DFT results

| formula | symmetry | case | observed | functional | remark | result |
|---|---|---|---|---|---|---|
| CuPN2 | I-42d | +1.6% uniaxial strain along [001] | - | PET-OMat-S (machine-learned potential) | - | average κ_L at 300 K 11.24 W/m·K; in-plane (⊥ c) lattice thermal conductivity at 300 K 9.551 W/m·K; κ_L along the c axis at 300 K 14.62 W/m·K; average lattice thermal conductivity of the isotopically pure crystal at 300 K 11.28 W/m·K |
| LiO | P-62m | +1% uniaxial strain along [1-100] | - | PET-OMAD-S (machine-learned potential) | - | average κ_L at 300 K 5.942 W/m·K; in-plane (⊥ c) lattice thermal conductivity at 300 K 4.827 W/m·K; κ_L along the c axis at 300 K 8.172 W/m·K; average lattice thermal conductivity of the isotopically pure crystal at 300 K 5.962 W/m·K |
| ZnSe | - | +1.5% uniaxial strain along [111] | unstrained ZnSe (cubic, F-43m): thermal conductivity = 18 W/(m K) (single crystal); unstrained ZnSe (sphalerite, F-43m): thermal conductivity = 19 W/(m K) | DFT-r2SCAN | - | average κ_L at 300 K 17.55 W/m·K; in-plane (⊥ c) lattice thermal conductivity at 300 K 17.65 W/m·K; κ_L along the c axis at 300 K 17.33 W/m·K; average lattice thermal conductivity of the isotopically pure crystal at 300 K 18.64 W/m·K |
| chalcopyrite AlCuTe2 | - | - | thermal conductivity = 5.6 W/(m K) (300 K, less the electrons' part) | PET-OMAD-S (machine-learned potential) | - | average κ_L at 300 K 9.728 W/m·K; in-plane (⊥ c) lattice thermal conductivity at 300 K 9.749 W/m·K; κ_L along the c axis at 300 K 9.687 W/m·K; average lattice thermal conductivity of the isotopically pure crystal at 300 K 9.928 W/m·K |
| Cd3SeTe2 | Pmm2 | - | - | PET-MAD-S 1.6 (machine-learned potential) | - | average κ_L at 300 K 3.522 W/m·K; average lattice thermal conductivity of the isotopically pure crystal at 300 K 3.562 W/m·K |
| CdCN2 | R-3m | +0.75% uniaxial strain along [1-100] | - | PET-OMat-S (machine-learned potential) | - | average κ_L at 300 K 4.095 W/m·K; in-plane (⊥ c) lattice thermal conductivity at 300 K 3.555 W/m·K; κ_L along the c axis at 300 K 5.173 W/m·K; average lattice thermal conductivity of the isotopically pure crystal at 300 K 4.114 W/m·K |
| Al2GaP3 | Cmc2_1 | - | - | PET-MAD-S 1.6 (machine-learned potential) | - | average κ_L at 300 K 43.08 W/m·K; average lattice thermal conductivity of the isotopically pure crystal at 300 K 43.92 W/m·K |
| zinc-blende CdS | F-43m | +4.5% shear strain between [110] and [001] | unstrained CdS (phase not stated): thermal conductivity = 0.16 W/(cm K) (300 K, lattice part) | DFT-r2SCAN | doubtful: two programs disagree under PBEsol | average κ_L at 300 K 14.63 W/m·K; average lattice thermal conductivity of the isotopically pure crystal at 300 K 15.38 W/m·K |